Computed values

At the r²SCAN+rVV10, harmonic level, tetragonal BiOBr (remark: without LO-TO splitting) shows a maximum zone-center phonon frequency (no LO-TO splitting) of 472 cm⁻¹.

As measured, AgAlTe2 (I-42d) has a band gap of 2.3 eV. According to HSEsol, chalcopyrite AgAlTe₂ has a calculated Eg of 2.09 eV.

At the revPBE level, orthorhombic KH₃Se₂O₆ in Pbcn shows a cell parameter a of 17.711 Å, a unit cell dimension b of 6.897 Å and a unit-cell edge length c of 6.867 Å.

At the PBE+U level, wulfenite (PbMoO₄) in I4₁/a shows a calculated Eg of 2.87 eV.

According to HSE06 hybrid DFT, Zr5Ge3 in P63/mcm has a net spin moment of 0.00 μ_B/atom.

Measurements on NaClO3 (P213) find a volume of 14.18 Å³/atom (diffraction). According to r2SCAN meta-GGA, cubic NaClO₃ in P2₁3 has a mean atomic volume of 14.0 A^3/atom.

When OsAs2 (Pnnm) is measured, the volume is 16.82 Å³/atom (diffraction). At the vdW-DF3-opt2 level, marcasite-type OsAs₂ shows a mean atomic volume of 17.2 A^3/atom.

Experimentally, PrScO3 (Pnma) has a volume of 13.01 Å³/atom (298 K, diffraction). According to DFT (PBEsol), perovskite PrScO₃ has a mean atomic volume of 12.9 A^3/atom.

According to vdW-DF2, cubic LiCu₃TiS₄ in P-43m has a mean atomic volume of 20.1 A^3/atom.

Experimentally, InP (F-43m) has a band gap of 1.34 eV (zincblende, 300 K, direct). According to CAM-B3LYP, zincblende InP in F-43m (structure relaxed with r2SCAN+rVV10) has a calculated Eg of 3.71 eV.

When CdTeO3 (phase not stated) is measured, the band gap is 3.9 eV (direct). At the optB86b-vdW level, beta-CdTeO₃ in Pnma shows a calculated Eg of 2.61 eV.

Experiment gives RbBr (Fm-3m) a band gap of 7.51 eV (NaCl structure). According to QSGW with the vertex, rocksalt RbBr in Fm-3m (structure relaxed with r2SCAN+rVV10) has a calculated Eg^dir of 7.63 eV.

In the lab, CeSi (Pnma) shows a = 8.3, b = 3.955, c = 5.952 Å (diffraction, on the paper's own axes). According to DFT (PBEsol), orthorhombic CeSi in Pnma has a cell parameter a of 8.113 Å, a unit cell dimension b of 3.838 Å and a unit-cell edge length c of 5.738 Å.

Measurements on Cr2N (P-31m) find a volume of 9.97 Å³/atom (diffraction). At the DFT (PBE) level, trigonal Cr₂N in P-31m shows a mean atomic volume of 9.8 A^3/atom.

At the r²SCAN+rVV10 level, TiRh in P4/mmm shows a Ti spin magnetic moment ms of 0.26 μ_B.

At the PBE+D3 level, half-Heusler NbFeSb shows an aggregate shear modulus of 88.2 GPa, a Young's modulus (isotropic average) of 227 GPa, a ν (polycrystalline) of 0.290, a second-order elastic constant C11 of 339 GPa, a second-order elastic constant C12 of 102 GPa and a second-order elastic constant C13 of 102 GPa.